Computed values

## cesium rubidium indium bromide (CsRbIn2Br4) (C2)
LAK results
calculated band gap Eg: 2.42 eV

## Mg3ZnO4 (Imm2), (100) surface, 3.5 Å film
HISS results
calculated band gap Eg: 4.51 eV

## Nb-Fe-Ir-Al compound NbFeIrAl (F-43m), (110) slab, 6.4 Å thick
r2SCAN+rVV10 results
remark: doubtful: it includes the strain energy of another functional's geometry
E_surf: 2.43 J/m^2

## Ca2FeO3Br (P4/nmm)
PBEsol+DMFT results
remark: not the ground state
calculated band gap Eg: 2.61 eV

## Ba8Sb3AsH4 (I4mm)
DFT-HSE06 results
density ρ: 5.130 g cm⁻³
mean NN distance: 2.834 angstrom
lattice parameter along the a axis: 7.214 angstrom
unit-cell parameter c: 19.19 angstrom
mean bond length at the Sb site for 14-fold coordination: 3.756 angstrom
mean bond length at the As site for 14-fold coordination: 3.718 angstrom

## niobium silicide (Nb3Si2) (P4/mbm), zirconium replacing niobium (6-fold site), on 1 of 18 sublattice sites
DFT-r2SCAN results
energy of substitution: -0.51 eV

## titanium copper telluride (Ti6CuTe2) (P-62m), (10-10) slab, 6.1 Å thick
DFT-r2SCAN results
electron work function: 3.67 eV

## LiCaGaN2 (P21/c), (010) surface, 3.4 Å film
DFT-HSE06 results
electron affinity χ: 2.28 eV

## MgLaYAl (F-43m)
MACE-MPA-0 (machine-learned potential) results
frequency of the lowest Γ-point optical mode (negative values denote imaginary frequencies): 120.2 cm^-1

## A15 V3Ge, cadmium replacing germanium, on 1 of 8 sublattice sites
DFT-r2SCAN results
energy of substitution: 2.80 eV

## Ta-Ni compound TaNi5 (Cmmm), scandium replacing tantalum, on 1 of 6 sublattice sites
DFT-r2SCAN results
energy of substitution: -0.06 eV

## Pt4Pd3Al (C2/m), Zn substituting for Al, 1 in 4
MS0 results
remark: doubtful: it includes the strain energy of another functional's geometry
energy of substitution: 1.77 eV

## Nb-Rh compound NbRh (P2/m)
PET-OMAD-S (machine-learned potential) results
average volume per atom: 15.4 Å^3/atom
experimental value: NbRh (P4/mmm): volume 15.38 Å³/atom (diffraction)

## Ti-Rh compound TiRh3, (111) film, t ≈ 13 Å, outermost Rh atoms replaced with Ir
rVV10 results
calculated band gap Eg: 0.00 eV

## Zr-Rh-Ag compound Zr2Rh2Ag (P4/mbm)
SevenNet-l3i5 (machine-learned potential) results
remark: without LO-TO splitting
highest optical phonon frequency at Γ: 227 cm^-1

## mercury antimonide (HgSb2) (I41/amd), (110) slab, 10.3 Å thick
DFT-HSE06 results
electron work function: 4.51 eV

## Ba-Cu-Zn compound Ba2CuZn (R3m), (11-20) slab, 6.7 Å thick
vdW-DF results
remark: doubtful: it includes the strain energy of another functional's geometry
E_surf: 0.71 J/m^2

## Sc-Ag compound ScAg8 (I4/mmm)
DFT-r2SCAN results
lattice parameter along the a axis: 8.754 angstrom
unit-cell parameter c: 4.159 angstrom

## VCr4Ir5 (P4/mmm)
TASK results
density of states N(E) averaged over approximately EF ± 0.4 eV: 0.906 states/eV per atom

## ordered MgIn4.5Ga0.5 (P4/mmm), cadmium replacing magnesium, on 1 of 4 sublattice sites
DFT-r2SCAN results
energy of substitution: 0.38 eV

## AgSeSTaO7 (Ama2)
r2SCAN+D3(BJ) results
calculated band gap Eg: 2.63 eV

## chalcostibite copper antimony disulphide (Pnma)
DFT-r2SCAN results
lattice parameter along the a axis: 6.083 angstrom
b: 3.792 angstrom
unit-cell parameter c: 14.56 angstrom
experimental value: a = 6.021, b = 3.802, c = 14.501 Å (orthorhombic chalcostibite, powder XRD, on the paper's own axes)

## NaCaClBr2 (Cmcm), tellurium replacing bromine, on 1 of 12 sublattice sites
DFT-PBEsol results
calculated largest gap near EF: 2.451 eV
calculated HOMO-LUMO energy gap ΔEHL: 0.796 eV

## Y-Pd-Zn compound Y3Pd2Zn (P4/mmm), lithium replacing palladium, on 1 of 8 sublattice sites
SCAN+rVV10 results
density of states N(E) averaged over approximately EF ± 0.4 eV: 0.629 states/eV per atom

## potassium barium thallium iodide (KBa2TlI6) (R3), sodium replacing barium (site 1 of 2), on 1 of 8 sublattice sites
MACE-MPA-0 (machine-learned potential) results
energy of substitution: 2.48 eV

## ordered Hf0.6Zr0.4N (Cm), neutral hafnium vacancy defect (site 2 of 3), relative to the pure elements, supercell of 30 atoms
optB88-vdW results
remark: doubtful: it includes the strain energy of another functional's geometry
formation energy: 3.14 eV

## Pt-Ag-Hg-Cu compound PtAgHg3Cu3 (Pmmm)
DFT-PBEsol results
remark: doubtful: the cell and its end members may not have kept one structure
mixing energy relative to PtHg4Cu3 and PtAg4Cu3 in the Pmmm structure: -7.357 meV/atom

## B1 zirconium(III) nitride, lutetium replacing zirconium, on 1 of 27 sublattice sites
DFT-PBEsol results
energy of substitution: -0.02 eV

## Ir-Cu-Al compound IrCu2Al3 (P4/mmm)
DFT-r2SCAN results
density of states N(E) averaged over approximately EF ± 0.4 eV: 0.298 states/eV per atom

## Ru-Ir compound RuIr3 (P4/mmm)
DFT-HSE06 results
density of states N(E) averaged over approximately EF ± 0.4 eV: 0.719 states/eV per atom

## calcium copper phosphide (CaCu4P2) (P42/mnm), (001) slab, 5.6 Å thick
DFT-r2SCAN results
mean NN distance: 2.347 angstrom
slab thickness d between the centres of the outermost atoms: 4.161 angstrom
minimum atomic pair distance r_min: 2.264 angstrom

## Sc-Co-Ni compound Sc4CoNi3 (P4/mmm), (110) slab, 6.6 Å thick
DFT-HSE06 results
magnetic moment per atom: 0.07 μ_B/atom